Calculated properties

According to r²SCAN+rVV10, tetragonal Sc$_{2}$PAs in P4/mmm has a DOS near E$_{F}$ (about ±0.4 eV) of 0.108 states/eV per atom. At the DFT-PBEsol level, the (101) surface of Rb2NiBr4Cl2 in I4/mmm (11.6 Å film) shows a surface energy of 0.1 J/m². At the DFT-HSE06 level, the (11$\bar{2}$0) facet of trigonal SrRuAlO$_{6}$ in P312 (d$_{slab}$ = 5.0 Å) shows a calculated band-gap energy of 1.0 eV. According to PBE0, c-TiS$_{2}$ (remark: doubtful) has a calculated max. energy gap near E$_{F}$ of 0.703 eV. As measured, TiS2 (CdI2 type, P-3m1) has a band gap of 0.3 eV (single crystal). At the SCAN+rVV10 level, a substitutional Pt impurity at the Mg site ($\mathrm{Pt_{Mg}}$) in antifluorite Mg$_{2}$Si (sublattice concentration 1/16) (remark: doubtful) shows a substitution energy E$_{sub}$ of 0.0 eV. According to HSE12, the (10$\bar{1}$0) facet of hexagonal AgF in P6$_{3}$/mmc (d$_{slab}$ = 10.6 Å) (remark: doubtful) has an electron affinity χ of 4.8 eV. According to DFT-PBEsol, a substitutional C impurity at the P site ($\mathrm{C_{P}}$) in hexagonal V$_{5}$P$_{3}$ in P6$_{3}$/mcm (sublattice concentration 1/12) has a substitution energy E$_{sub}$ of 2.2 eV. According to HSE12, the (110) facet of orthorhombic BeCd$_{2}$O$_{3}$ in Cmc2$_{1}$ (d$_{slab}$ = 5.0 Å) has a calculated band-gap energy of 2.9 eV. According to DFT-HSE06, a substitutional Nd impurity at the La site ($\mathrm{Nd_{La}}$) in monoclinic Ba$_{2}$LaNbO$_{6}$ in C2/m (sublattice concentration 1/4) (remark: doubtful) has a calculated max. energy gap near E$_{F}$ of 4.377 eV. At the DFT-HSE06 level, monoclinic ZnCdGaNO$_{2}$ in P2$_{1}$ shows a volume per atom of 13 Å^3/atom. At the DFT-r2SCAN level, the (100) surface of Sc2Pd3Au4 in C2/m (8.6 Å film) shows a mean distance to the closest neighbouring atom of 2.754 Å, a geometric slab thickness excluding atomic radii of 7.068 Å and a minimum distance between any two atoms of 2.684 Å. According to DFT-HSE06, the (101) facet of tetragonal Rh$_{5}$Zn$_{4}$Si in P4/mmm (d$_{slab}$ = 5.8 Å) has a calculated band-gap energy of 0.0 eV. At the DFT-PBEsol level, tetragonal Sc$_{4}$ZrRu$_{5}$ in P4/mmm shows a ΔH$_{f}$ of -0.5 eV/atom. According to DFT-r2SCAN, orthorhombic Ta$_{2}$Ti$_{3}$WRu$_{6}$ in Immm has a ΔH$_{f}$ of -0.5 eV/atom. At the DFT-PBEsol level, a substitutional Ag impurity at the Cu site ($\mathrm{Ag_{Cu}}$) in orthorhombic SrCu$_{2}$O$_{3}$ in Cmmm (sublattice concentration 1/12) shows a DOS near E$_{F}$ (about ±0.4 eV) of 0.307 states/eV per atom. At the DFT-HSE06 level, the (100) facet of tetragonal Sc$_{2}$In$_{3}$ in P4/m (d$_{slab}$ = 17.7 Å) shows a DOS near E$_{F}$ (about ±0.2 eV) of 0.519 states/eV per atom. According to MS-PBEl, the (010) facet of orthorhombic TiCoAl in Cmcm (d$_{slab}$ = 10.4 Å) (remark: doubtful: it includes the strain energy of another functional's geometry) has a surface energy of 1.6 J/m². At the DFT (LDA) level, a substitutional As impurity at the C site ($\mathrm{As_{C}}$) in rhombohedral B$_{6}$C in R$\bar{3}$m (sublattice concentration 1/8) shows a DOS near E$_{F}$ (about ±0.4 eV) of 0.168 states/eV per atom. According to evGW0@r²SCAN, a substitutional Tl impurity at the Al site ($\mathrm{Tl_{Al}}$) in C54 RuAl$_{2}$ (with 6.25% thallium) has a calculated max. energy gap near E$_{F}$ of 1.056 eV and a calculated occupied-unoccupied gap of 1.056 eV. Experimentally, undoped RuAl2 (Fddd) has a band gap of 0.3 eV (polycrystal, 95% dense, Arrhenius fit of resistivity above 500 K). At the v2-sregTM level, a (110) film of Sr2MgAu (about 8 Å thick (on the ordered crystal's own axes), with Pt for the outermost Au) shows a vacuum work function of 2.7 eV. At the DFT-HSE06 level, a neutral Ag monovacancy ($\mathrm{V_{Ag}}$) in tetragonal AuAgIn in I4mm (cell size N$_{atoms}$ = 27) shows a DOS near E$_{F}$ (about ±0.4 eV) of 0.293 states/eV per atom. At the DFT (LDA) level, orthorhombic Ca$_{2}$Pd$_{2}$Al$_{4}$SiGe in Amm2 shows a DOS near E$_{F}$ (about ±0.4 eV) of 0.271 states/eV per atom. At the DFT-HSE06 level, a neutral As monovacancy ($\mathrm{V_{As}}$) (site 2 of 5) in orthorhombic In$_{4}$Ga$_{2}$PAs$_{5}$ in Pmm2 (24-atom cell, μ$_{i}$ = μ$_{i}$(pure element)) (remark: doubtful: it includes the strain energy of another functional's geometry) shows a formation enthalpy of 3.0 eV. At the r²SCAN+D4 level, AlSiO3 in P-31m shows a hole eff. mass (directional harmonic avg.) of 0.856 m_e.